The (10-10) surface of AuCu3Sn4 in P-3m1 (11.0 Å film) was studied in GGA-PBE, where its nearest-neighbor distance averaged over all atoms equals 2.628 Å, its z_max − z_min of the slab's atomic positions equals 9.520 Å and its smallest interatomic separation equals 2.510 Å. Within MACE-MPA-0 (machine-learned potential), hexagonal molybdenum monoarsenide in P6₃/mmc is found to have a volume per atom of 16.0 Å³/atom. The (101) surface of RbFe2As2 in I4/mmm (7.2 Å film) was studied in GGA-PBEsol, where its E_surf equals 0.97 J/m². Within r²SCAN+D3(BJ), Sb replacing Te in hexagonal NbWSe₂Te₂ in P-6m2 (with 25% antimony) is found to have a lattice parameter along the a axis of 3.382 Å, a lattice parameter c of 14.10 Å, an average distance from the impurity site to the 3 nearest atoms of 2.962 Å and a volume change per atom of -1.439 %. Within GGA-PBEsol, a neutral N vacancy defect (site 1 of 3) in orthorhombic ordered Hf₀.₂₅Ti₁.₇₅N in Amm2 (pure-element reservoirs, 24-atom supercell) is found to have a formation energy of 4.75 eV. Within GGA-PBEsol, C replacing N (next to 2 Nb and 3 Ta) in hexagonal ordered Ta₀.₅Nb₀.₅N in P-6 (1 in every 18 substituted) is found to have a mean density of states in a window of roughly ±0.4 eV centred on EF of 0.104 states/eV per atom. Within WC, neutral Ge on the Si site (site 5 of 5) in monoclinic ordered Ge₀.₅Si₂.₅N₄ in Pm (pure-element reservoirs, 28-atom supercell) (remark: doubtful: it includes the strain energy of another functional's geometry) is found to have a formation energy of 2.83 eV. Within GGA-PBE, the (010) orthorhombic ordered Ge₀.₂₅Si₀.₇₅O₂ surface in Immm (d_slab = 9.1 Å) is found to have a nearest-neighbor distance averaged over all atoms of 1.761 Å, a z_max − z_min of the slab's atomic positions of 8.462 Å and a smallest interatomic separation of 1.688 Å. Within GGA-PBE, the (100) orthorhombic VWC surface in Pmn2₁ (d_slab = 7.4 Å) is found to have a mean density of states in a window of roughly ±0.2 eV centred on EF of 0.782 states/eV per atom. Within PET-OMAD-S (machine-learned potential), a neutral Bi vacancy defect (site 1 of 4) in trigonal ordered Bi₂PTe₂.₅Se₀.₅ in P3m1 (pure-element reservoirs, 36-atom supercell) is found to have a formation energy of 1.40 eV. As measured, Na0.5Li0.5VO3 (C2/c) has a volume of 13.27 Å³/atom (diffraction). monoclinic ordered Na₀.₅Li₀.₅VO₃ in C2/c was studied in GGA-PBE, where its volume per atom equals 14.3 Å³/atom. Within r²SCAN, orthorhombic Mg₂SnS₃ in Immm is found to have a hole effective mass (harmonic mean over directions) of 0.239 m_e, a Hill shear modulus of 38.84 GPa, a Hill Young's modulus EH of 98.17 GPa, a Voigt-Reuss-Hill Poisson ratio ν_VRH of 0.264 and an isotropic aggregate VP of 5.797 km s⁻¹. S substituting for N (site 4 of 4) in ScAl5N6 in R3 (1 in 12) was studied in PW91 (remark: doubtful: it includes the strain energy of another functional's geometry), where its ΔE_sub equals 2.65 eV. Within GGA-PBEsol, Au replacing Pt in half-Heusler ScPtSb (1 in every 8 substituted) (remark: doubtful) is found to have a total spin moment ms of the cell of 0.227 Bohr magnetons and a largest local magnetic moment (spin contribution) of 0.010 Bohr magnetons. Within GGA-PBE, the (100) surface of PtNiAl2 in Pmn21 (4.1 Å film) is found to have a mean density of states in a window of roughly ±0.2 eV centred on EF of 0.527 states/eV per atom. Within GGA-PBE, Co replacing Ni (10-fold site) in orthorhombic PtNi₃Ge₂Si₂ in Amm2 (1 in every 12 substituted) is found to have a lattice parameter along the a axis of 3.392 Å, a b-axis length of 6.436 Å, a lattice parameter c of 9.767 Å, an average distance from the impurity site to the 10 nearest atoms of 2.601 Å and a volume change per atom of -0.322 %. orthorhombic NbWSe₄ in Pmmn was studied in GGA-PBE (remark: doubtful: it includes the strain energy of another functional's geometry), where its E_f equals -0.67 eV per atom. Within GGA-PBE, the (100) tetragonal ordered Cd₀.₆Hg₀.₄Se₀.₂Te₀.₈ surface in I-4m2 (d_slab = 7.0 Å) is found to have a nearest-neighbor distance averaged over all atoms of 2.776 Å, a z_max − z_min of the slab's atomic positions of 5.111 Å and a smallest interatomic separation of 2.650 Å. In the lab, AuAl2 (Fm-3m) shows a volume of 18.00 Å³/atom (diffraction). Within MACE-MPA-0 (machine-learned potential), purple gold (AuAl₂) is found to have a volume per atom of 18.5 Å³/atom. Measurements on CeSi (Pnma) find a volume of 24.42 Å³/atom (diffraction). Within GGA-PBEsol, orthorhombic cerium monosilicide in Pnma is found to have a volume per atom of 22.3 Å³/atom. The (100) surface of ZrTiO4 in Pmn21 (3.9 Å film) was studied in HSE06, where its VBM depth below vacuum equals 8.66 eV. the (10-10) trigonal Pb₃SeTe₂ surface in P-3m1 (d_slab = 15.5 Å) was studied in MACE-MPA-0 (machine-learned potential), where its E_surf equals 0.26 J/m². the (100) orthorhombic ZrPtSi₂ surface in Pmn2₁ (d_slab = 4.1 Å) was studied in rev-vdW-DF2, where its E_vac − EF equals 4.71 eV. Within vdW-DF2, monoclinic Hf₂TiIrSi₄ in Pm is found to have a mean density of states in a window of roughly ±0.4 eV centred on EF of 0.476 states/eV per atom.